Simulation summary

[r2SCAN] BeMg₂O₃ (Imm2) (remark: without LO-TO splitting): highest phonon wavenumber at q = 0 (without LO–TO splitting) = 732 cm⁻¹
[r2SCAN] BaYAgSe₃ (Cmcm) (remark: without LO-TO splitting): highest phonon wavenumber at q = 0 (without LO–TO splitting) = 192 cm⁻¹
[HSE06] BaMgCu₂Al₂ (P3̄m1) (remark: without LO-TO splitting): highest phonon wavenumber at q = 0 (without LO–TO splitting) = 296 cm⁻¹
[PBEsol] LaSc₂In (P4/mmm), on the lattice of LaY2In (remark: without LO-TO splitting): highest phonon wavenumber at q = 0 (without LO–TO splitting) = 148 cm⁻¹
[r2SCAN] Sr₄CdSnP₂As₂ (Pm) (remark: without LO-TO splitting): highest phonon wavenumber at q = 0 (without LO–TO splitting) = 329 cm⁻¹
[SevenNet-0 (machine-learned potential)] Cs₄H₃F (I4/mmm) (remark: without LO-TO splitting): highest phonon wavenumber at q = 0 (without LO–TO splitting) = 666 cm⁻¹
[PBEsol] ZnSiN₂ (P3m1), +1.5% uniaxial strain along [11-20], other dimensions held (remark: without LO-TO splitting): highest phonon wavenumber at q = 0 (without LO–TO splitting) = 993 cm⁻¹
[r2SCAN] Ga₂B₂AsP₃ (Pm), on the lattice of Al2B2AsP3 (remark: without LO-TO splitting): highest phonon wavenumber at q = 0 (without LO–TO splitting) = 690 cm⁻¹
[r2SCAN] Ti₃Cu₂ (I4/mmm), at 4 GPa (remark: without LO-TO splitting): highest phonon wavenumber at q = 0 (without LO–TO splitting) = 308 cm⁻¹
[HSE06] Fe₂CoGe (P4/mmm), on the lattice of Fe2SiGe (remark: doubtful; without LO-TO splitting): highest phonon wavenumber at q = 0 (without LO–TO splitting) = 392 cm⁻¹
[r²SCAN+D4] RbMgTlF4 (I4mm), +2.4% biaxial strain in the (001) plane, other dimensions held (remark: without LO-TO splitting): highest phonon wavenumber at q = 0 (without LO–TO splitting) = 463 cm⁻¹
[PBEsol] MgZnS2 (Pna21), -0.5% biaxial strain in the (001) plane (remark: without LO-TO splitting): highest phonon wavenumber at q = 0 (without LO–TO splitting) = 361 cm⁻¹
[r2SCAN] InGaB2N4 (I-42m) (remark: without LO-TO splitting): highest phonon wavenumber at q = 0 (without LO–TO splitting) = 908 cm⁻¹
[PBEsol] ordered Ba₀.₅Sr₀.₅ (Cmmm) (remark: without LO-TO splitting): highest phonon wavenumber at q = 0 (without LO–TO splitting) = 91 cm⁻¹
[PBEsol] CuSi₂P₃ (Imm2) (remark: without LO-TO splitting): highest phonon wavenumber at q = 0 (without LO–TO splitting) = 518 cm⁻¹
[r2SCAN] VCr₂Rh₉ (P3̄m1) (remark: without LO-TO splitting): highest phonon wavenumber at q = 0 (without LO–TO splitting) = 267 cm⁻¹
[PET-OMAD-S (machine-learned potential)] SrCaZn₂Sn₂ (P3m1) (remark: without LO-TO splitting): highest phonon wavenumber at q = 0 (without LO–TO splitting) = 190 cm⁻¹
[r2SCAN] GaN, +6.75% shear strain between [1-100] and [11-20] (remark: without LO-TO splitting): highest phonon wavenumber at q = 0 (without LO–TO splitting) = 696 cm⁻¹; vs experiment: unstrained GaN (P63mc): highest zone-centre phonon = 692 cm⁻¹ (300 K, inelastic x-ray scattering)
[PBEsol] La₃YSb₄ (Cmmm) (remark: without LO-TO splitting): highest phonon wavenumber at q = 0 (without LO–TO splitting) = 154 cm⁻¹
[PBEsol] K₂PdSe₂ (Immm) (remark: without LO-TO splitting): highest phonon wavenumber at q = 0 (without LO–TO splitting) = 235 cm⁻¹
[MACE-MPA-0 (machine-learned potential)] V₅Mo₃ (P4/mmm) (remark: without LO-TO splitting): highest phonon wavenumber at q = 0 (without LO–TO splitting) = 296 cm⁻¹
[SevenNet-l3i5 (machine-learned potential)] Ta3Ti2CN4 (P3m1) (remark: without LO-TO splitting): highest phonon wavenumber at q = 0 (without LO–TO splitting) = 677 cm⁻¹
[PET-OMAD-S (machine-learned potential)] Zn₅SSe₃Te (R3m) (remark: without LO-TO splitting): highest phonon wavenumber at q = 0 (without LO–TO splitting) = 224 cm⁻¹
[PBEsol] GeSi₈C (R3m) (remark: without LO-TO splitting): highest phonon wavenumber at q = 0 (without LO–TO splitting) = 724 cm⁻¹
[WC] WO2 (Fm-3m) (remark: without LO-TO splitting): highest phonon wavenumber at q = 0 (without LO–TO splitting) = 551 cm⁻¹
[SevenNet-0 (machine-learned potential)] Au₃AsSe₄ (P4̄3m) (remark: without LO-TO splitting): highest phonon wavenumber at q = 0 (without LO–TO splitting) = 140 cm⁻¹
[PBEsol] Hf2InGa (P4/mmm) (remark: without LO-TO splitting): highest phonon wavenumber at q = 0 (without LO–TO splitting) = 210 cm⁻¹
[HSE06] WSnO₄ (Pnna), +2.25% biaxial strain in the (100) plane, other dimensions held (remark: doubtful: the cell may not be fully relaxed; without LO-TO splitting): highest phonon wavenumber at q = 0 (without LO–TO splitting) = 993 cm⁻¹; vs experiment: unstrained WSnO4 (Pnna): highest zone-centre phonon = 778 cm⁻¹ (powder, micro-Raman spectroscopy)
[PBEsol] LaAlPAs (Cm) (remark: without LO-TO splitting): highest phonon wavenumber at q = 0 (without LO–TO splitting) = 444 cm⁻¹
[SevenNet-0 (machine-learned potential)] Mg₃Au₂Ag₃ (P6̄2m) (remark: without LO-TO splitting): highest phonon wavenumber at q = 0 (without LO–TO splitting) = 226 cm⁻¹
[r2SCAN] ordered Ta₀.₅Nb₂.₅Fe (I4/mmm) (remark: without LO-TO splitting): highest phonon wavenumber at q = 0 (without LO–TO splitting) = 240 cm⁻¹
[MACE-MPA-0 (machine-learned potential)] Hf₃ScTi₄As₄ (I4mm), on the lattice of Hf3ScTi4P4 (remark: without LO-TO splitting): highest phonon wavenumber at q = 0 (without LO–TO splitting) = 349 cm⁻¹